DFT results

Rb2TcCl2I4 (110) surface (C2/m, no. 12), d_slab = 18.3 Å / r2SCAN+SOC / work function Φ 5.4 eV
MnP-type IrSi (110) surface, d_slab = 8.4 Å / SOGGA / work function Φ 4.9 eV; vs observed: IrSi (Pnma): work function = 5.08 eV (photoemission in UHV)